{"formula": "SrCo3O5", "sg": "Cmcm", "xc": "r²SCAN", "net spin moment [Bohr magnetons per atom]": 0.00}
{"formula": "CuPt-ordered Ga0.5Al0.5As", "xc": "r²SCAN", "formation energy from the elements [eV atom⁻¹]": -0.54}
{"formula": "tetragonal CrFeNi2", "sg": "P4/mmm", "case": "j: 0.7, double counting: fixed, kelvin: 600", "xc": "PBEsol+DMFT at 600 K with J = 0.7 eV and a fixed double counting, paramagnetic", "paramagnetic DMFT band gap [eV]": 0.0, "DMFT mass enhancement": 2.8, "Sommerfeld parameter γ per f.u. in dynamical mean-field theory (DMFT) [mJ/(mol K²)]": 52.4, "largest dynamically screened local magnetic moment along a single axis in the paramagnetic phase (DMFT) [μB]": 1.9, "maximum root-mean-square z component of the instantaneous local moment in DMFT [μB]": 2.76}
{"formula": "rhombohedral Ba3Lu4O9", "sg": "R3", "xc": "GGA-PBE", "formation energy from the elements [eV atom⁻¹]": -3.17}
{"formula": "tetragonal Li3Fe5S8", "sg": "P-42m", "xc": "r2SCAN+rVV10", "remark": "the magnetic order is undecided", "max. atomic moment [μB]": 3.37, "μ_0M_s [T]": 0.00}
{"formula": "tetragonal Sm2Pt2In", "sg": "P4/mbm", "xc": "GGA-PBE", "formation energy from the elements [eV atom⁻¹]": -1.03}
{"formula": "triclinic TlTeF5", "sg": "P1", "xc": "HSE", "computed smallest direct gap [eV]": 6.42}
{"formula": "Gd2Pt2In", "sg": "P4/mbm", "xc": "r²SCAN", "formation energy from the elements [eV atom⁻¹]": -1.14}
{"formula": "trigonal Cs2PoCl6", "sg": "P-3m1", "xc": "r2SCAN+rVV10", "density ρ [g/cm^3]": 4.01, "energy above the convex hull of competing phases [meV per atom]": -87, "atomisation energy per atom [eV atom⁻¹]": 3.02, "experiment": "Cs2PoCl6 (face-centered cubic, Fm-3m): density 3.82 g/cm³"}
{"formula": "tetragonal Mo2CrP", "sg": "I-42m", "xc": "GGA-PBE", "formation energy from the elements [eV atom⁻¹]": -0.30}
{"formula": "rhombohedral Mg2ScCr3Se8", "sg": "R-3m", "xc": "r²SCAN", "formation energy from the elements [eV atom⁻¹]": -1.21}
{"formula": "rhombohedral Na3AgIn4S8", "sg": "R-3m", "xc": "GGA-PBE", "density ρ [g/cm^3]": 4.40, "atomisation energy per atom [eV atom⁻¹]": 3.21, "density of states at the Fermi level [per eV per atom]": 0.02}
{"formula": "orthorhombic silver(III) oxide", "sg": "Fdd2", "xc": "r²SCAN", "formation energy from the elements [eV atom⁻¹]": -0.04, "experiment": "formation enthalpy 33.9 kJ/mol, or 0.0703 eV/atom (298 K)"}
{"formula": "NaBiMnO4", "sg": "P4/nmm", "xc": "r2SCAN+U", "density ρ [g/cm^3]": 6.80}
{"formula": "monoclinic Na3Ni2CoO6", "sg": "C2/m", "xc": "r2SCAN+U", "computed band gap [eV]": 0.10}
{"formula": "monoclinic NaLiO", "sg": "C2/m", "xc": "HSE", "computed band gap [eV]": 4.50}
{"formula": "trigonal Eu2Mn2S3I2", "sg": "P-3m1", "xc": "GGA-PBE", "mean atomic volume [Å³/atom]": 31.4}
{"formula": "Mn11SiO24", "sg": "Cmmm", "xc": "r2SCAN+U", "formation energy from the elements [eV atom⁻¹]": -1.93}
{"formula": "NiO", "sg": "Fm-3m", "xc": "GGA-PBE", "shear modulus G [GPa]": 74, "Young's modulus [GPa]": 198, "experiment": "shear modulus 90.77 GPa (single crystal, 298 K), Young's modulus 220 GPa (298 K, fully dense)"}
{"formula": "rhombohedral thallium antimony telluride", "sg": "R-3m", "xc": "r2SCAN+rVV10", "density ρ [g/cm^3]": 7.25, "energy above the convex hull of competing phases [meV per atom]": -24, "atomisation energy per atom [eV atom⁻¹]": 2.78, "experiment": "density 7.26 g/cm³"}
{"formula": "tetragonal CoPd2Be2", "sg": "I4/mmm", "xc": "r²SCAN", "density ρ [g/cm^3]": 8.83, "energy above the convex hull of competing phases [meV per atom]": 121, "atomisation energy per atom [eV atom⁻¹]": 4.44, "density of states at the Fermi level [per eV per atom]": 0.40}
{"formula": "tetragonal Zr2RuIrSn2", "sg": "P-4m2", "xc": "r²SCAN", "max. atomic moment [μB]": 0.20, "μ_0M_s [T]": 0.12, "spin polarization ratio at the Fermi energy (absolute value) [%]": 6, "E(lowest non-FM order) − E(FM) [meV per magnetic atom]": 3}
{"formula": "tetragonal Ca4SbPO", "sg": "I4mm", "xc": "r²SCAN", "mean atomic volume [Å³/atom]": 23.9}
{"formula": "cubic Sr2FeH6", "sg": "Fm-3m", "xc": "GGA-PBE", "mean atomic volume [Å³/atom]": 11.4}
{"formula": "double perovskite LiBa2IO6", "xc": "AFQMC on the volume (against r2SCAN)", "AFQMC volume correction [%]": -1.7}
{"formula": "orthorhombic YbOsB2", "sg": "Pnma", "xc": "r²SCAN", "net spin moment [Bohr magnetons per atom]": 0.00}
{"formula": "tetragonal Mn2TlAsTe", "sg": "I4mm", "xc": "HSE", "computed band gap [eV]": 1.34}
{"formula": "tetragonal CuB3As2S2", "sg": "P-4m2", "xc": "r²SCAN", "computed band gap [eV]": 0.59}
{"formula": "tetragonal NaAg2SI", "sg": "P4/mbm", "xc": "HSE", "computed band gap [eV]": 1.31}
{"formula": "CsNaMn2As2", "sg": "P4/nmm", "xc": "r²SCAN", "max. atomic moment [μB]": 4.03, "μ_0M_s [T]": 0.00, "E(lowest non-FM order) − E(FM) [meV per magnetic atom]": -396}
{"formula": "orthorhombic FeCo3AlSi", "sg": "Immm", "xc": "GGA-PBE", "mean atomic volume [Å³/atom]": 11.3}
{"formula": "orthorhombic LiCaVO4", "sg": "Imma", "xc": "r2SCAN+U", "formation energy from the elements [eV atom⁻¹]": -2.75}